compound & symmetry & method & θ_D^el [K] & observed \\
\hline
La2SeO6 & C2/c & MACE-MPA-0+D3(BJ) (machine-learned potential) & 361.8 & - \\
CsTlTiF6 & P3m1 & DFT-PBEsol & 153.3 & - \\
In2Ga2As3Sb & Amm2 & MACE-MPA-0 (machine-learned potential) & 227.4 & - \\
ordered Si1.5Ge0.5C & Imm2 & PET-OMAD-S (machine-learned potential) & 738.1 & - \\
GaAl2InO6 & R3 & SevenNet-l3i5 (machine-learned potential) & 628.7 & - \\
CoCuAl & I4mm & DFT-PBEsol & 494.5 & - \\
WAlBi & I4mm & DFT-PBE & 323.0 & - \\
ordered HgSe0.25Te0.75 & Cm & Stillinger-Weber (force field) & 143.8 & - \\
BaSrLiReO6 & F-43m & DFT-PBE & 372.7 & - \\
SnPbF4 & P4/mmm & DFT-PBEsol & 243.6 & - \\
ordered Hf0.5Zr0.5N & C2/m & DFT-PBE & 555.5 & - \\
TaMo3 & Fm-3m & EAM (force field) & 395.2 & - \\
Ta4CN & P21/m & PET-OMat-S (machine-learned potential) & 367.3 & - \\
ZnSnO3 & C2/m & DFT-PBE & 338.2 & - \\
WGeSi & Cmcm & DFT-PBE & 515.1 & - \\
Pb4SeS3 & Pm-3m & DFT-PBE & 214.2 & - \\
Ba2YScSe5 & Cmc21 & PET-MAD-S 1.6 (machine-learned potential) & 230.1 & - \\
SnAl2O4 & Ama2 & SevenNet-0+D3(BJ) (machine-learned potential) & 389.1 & - \\
MgSiO3 & R3c & DFT-PBEsol & 996.2 & MgSiO3 (Pbca): Debye temperature 732 K (single crystal, from elastic constants, mean sound speed from measured single-crystal elastic constants) \\
Cd2SnGeO6 & R3 & DFT-PBEsol & 482.8 & - \\
Cu2InAlO4 & C2/m & DFT-PBE & 442.2 & - \\
Sc2AlGaO6 & Cm & SevenNet-l3i5 (machine-learned potential) & 610.1 & - \\
Pd4Ni2Sn2Ge & Pm & MACE-MPA-0 (machine-learned potential) & 223.3 & - \\
GePbN2O & Cm & MACE-MPA-0+D3(BJ) (machine-learned potential) & 221.9 & - \\